| Formula | Symmetry | lab value | Theory | Result |
|---|---|---|---|---|
| LiPd2O4 | Imma | - | r²SCAN | formation energy from the elements -0.88 eV atom⁻¹ |
| La4Ni2C5 | Pmm2, orthorhombic | - | r²SCAN | unscreened Drude ħω_p 2.09 eV; lowest of the three principal unscreened plasma energies 1.71 eV; lowest-energy plasmon 13.34 eV; total solar absorptance of an opaque surface 57 %; daylight transmission at 10 nm thickness 34 %; spectral width of the hyperbolic regime 0.00 eV |
| Rb2K2BeP2 | R-3m | - | HSE06 | calculated smallest valence-to-conduction band separation at the same k-point 1.79 eV; calculated band gap including spin-orbit coupling 1.69 eV |
| Nb2Rh3In2 | R-3m | - | r²SCAN | λ at the reflectance dip 580 nm; dip reflectivity R_dip 47 % |
| ScPaI6 | C2/m, monoclinic | - | r2SCAN+rVV10 | nearest-neighbour bond length d(Sc–I) 2.92 Å; nearest-neighbour bond length d(Pa–I) 3.06 Å |
| NbCoRuGa | F-43m | - | r²SCAN | R at λ = 450 nm 56 %; R at λ = 550 nm 51 %; R at λ = 633 nm 47 %; R at λ = 650 nm 47 % |
| Lu4Hf3O12 | P-1, triclinic | - | HSE06 | calculated smallest valence-to-conduction band separation at the same k-point 6.14 eV; calculated band gap including spin-orbit coupling 6.12 eV; calculated SOC-corrected minimum direct gap 6.12 eV |
| K2CdBrCl3 | Immm | - | HSE06 | calculated energy band gap 4.21 eV |
| C23H28N2O5 | C2, monoclinic | - | r2SCAN+rVV10 | m*_DOS (electrons) 2.3 m_e; effective density of states in the conduction band at room temperature 8.6e+19 per cm³; energy of the next conduction band above the lowest one 0.22 eV; hole effective mass m_p* 7.3 m_e; hole density-of-states effective mass 8.4 m_e; N_V (300 K) 6.1e+20 per cm³ |
| BiOF | Pnma, orthorhombic | BiOF (P4/nmm): band gap 3.64 eV (optical gap), band gap 3.64 eV | HSE06 | calculated smallest valence-to-conduction band separation at the same k-point 4.63 eV; calculated band gap including spin-orbit coupling 4.12 eV; calculated SOC-corrected minimum direct gap 4.19 eV |
| Sc2Ir5ZnB2 | P4/mbm, tetragonal | - | r²SCAN | R at λ = 450 nm 49 %; R at λ = 550 nm 50 %; R at λ = 633 nm 51 %; R at λ = 650 nm 51 % |
| CuCrTiS4 | P2, monoclinic | - | r²SCAN | hole effective mass m_h* at 9° from [001] 0.53 m_e; m_h at 9° to the (100) plane normal 0.81 m_e; m*_h,b 1.1 m_e |
| YTiTaO6 | P21/c, monoclinic | - | r²SCAN | mean Bader effective charge Q_B of Y 2.30 e; mean Bader effective charge Q_B of Ti 2.33 e; mean Bader effective charge Q_B of Ta 3.01 e; mean Bader effective charge Q_B of O -1.27 e |
| C16H12O2 | P21, monoclinic | - | r2SCAN+rVV10 | energy spacing of the two uppermost valence bands 0.00 eV |
| Ti3Co2Ni | P4/mmm, tetragonal | - | r²SCAN | density 6.64 g/cm3 |
| Zr2TiPd4As4 | Pm, monoclinic | - | r²SCAN | ρ × λ (worst axis) 299 ×10⁻¹⁶ Ω m² |
| AcCrAsO6 | C2 | - | r2SCAN+U | calculated energy band gap 1.16 eV |
| CsPaH2F8 | P-3, trigonal | - | r²SCAN | valence-band hole effective mass within the ab plane 11 m_e; c-axis hole effective mass 48 m_e |
| Sc3PtN | Pnma, orthorhombic | - | r²SCAN | mean Bader effective charge Q_B of Sc 1.62 e; mean Bader effective charge Q_B of Pt -2.87 e; mean Bader effective charge Q_B of N -1.99 e |
| C14H12Cl2Te2 | C2/c | - | r2SCAN+rVV10 | nearest-neighbour bond length d(C–H) 1.08 Å; C–C nearest-neighbor distance 1.39 Å; nearest-neighbour bond length d(C–Cl) 1.83 Å; nearest-neighbour bond length d(C–Te) 2.13 Å |
| Ca3Ag4Ga2 | C2/m, monoclinic | - | r²SCAN | plasma energy 3.44 eV; rms band velocity at the Fermi level 4.82 ×10⁵ m/s; ρ_0 × λ 22.4 ×10⁻¹⁶ Ω m²; lowest Drude plasma frequency 2.57 eV; Drude plasma energy (maximum over directions) 4.26 eV; ρλ product along the best axis 14.6 ×10⁻¹⁶ Ω m² |
| NaBiHgF6 | P3 | - | r²SCAN | nearest-neighbour bond length d(Na–F) 2.29 Å; nearest-neighbour bond length d(Bi–F) 2.35 Å; nearest-neighbour bond length d(Hg–F) 2.38 Å |
| Dy2Re3Si5 | P4/mnc, tetragonal | - | r²SCAN | ρ × λ (worst axis) 77.0 ×10⁻¹⁶ Ω m² |
| VW | Pm-3m, cubic | - | r²SCAN | mean Bader effective charge Q_B of V 0.73 e; mean Bader effective charge Q_B of W -0.73 e |